First-principles data

compound; space group; case; functional; remark; result; experiment
orthorhombic CsRbTe3; Cmc2_1, No. 36; -; PBEsol; without LO-TO splitting; highest zone-center phonon 154 cm-1; -
In2Ga6AsP3Sb4; Fmm2; -; HSE06; -; mean distance from As to its 4 nearest neighbours 2.573 Å; -
orthorhombic MnAl2Ge(001) surface; Cmcm, No. 63; 3.9 Å film; HSE12; -; "density of states within about 0.2 eV of the Fermi level 0.477 states/eV per atom; spin polarisation near the Fermi level 6.41 %; largest spin moment on one atom 3.537 μB"; -
trigonal HfCoAl; P31m, No. 157; neutral antisite Hf on the Co sublattice (9-fold site), 27-atom cell; vdW-DF-cx; -; density of states within about 0.4 eV of the Fermi level 0.654 states/eV per atom; -
B-Ta2O5; -; Ag dopant on a Ta site, 1 in 8; HSE06; -; "theoretical widest gap near the Fermi level 2.478 eV; theoretical gap between filled and empty levels 1.643 eV"; undoped Ta2O5 (phase not stated): band gap 3.9 eV
orthorhombic ordered Sc0.75Ga0.25N; Cmmm, No. 65; neutral antisite Sc on the Ga sublattice, 32-atom cell, from the pure elements; PBEsol; -; formation energy -4.0 eV; -
monoclinic CuAgHfP2; Cm, No. 8; -; HSE06; -; theoretical band gap 0.0 eV; -
orthorhombic Sr3SiO; Imma, No. 74; Ge dopant on a Si site, 1 in 8; r2SCAN+D3(BJ)-ATM; -; "theoretical widest gap near the Fermi level 0.405 eV; theoretical gap between filled and empty levels 0.405 eV"; undoped Sr3SiO (Pnma): band gap 0.84 eV (powder, diffuse reflectance)
monoclinic Ni2Au2In; C2/c, No. 15; Sn dopant on an In site, 1 in 6; r2SCAN+SOC; doubtful: it includes the strain energy of another functional's geometry; substitution energy 0.1 eV; -
Heusler YPd2Sn(110) surface; -; 7.1 Å film; r2SCAN+SOC; -; work function 3.6 eV; -
1T-TiS2; -; Se dopant on a Ti site, 1 in 9; HSE03; -; "theoretical widest gap near the Fermi level 0.829 eV; theoretical gap between filled and empty levels 0.829 eV"; undoped TiS2 (CdI2 type, P-3m1): band gap 0.3 eV (single crystal)
monoclinic LaIrO4(001) surface; P2_1/c, No. 14; 7.4 Å film; r2SCAN; -; electron affinity 4.5 eV; -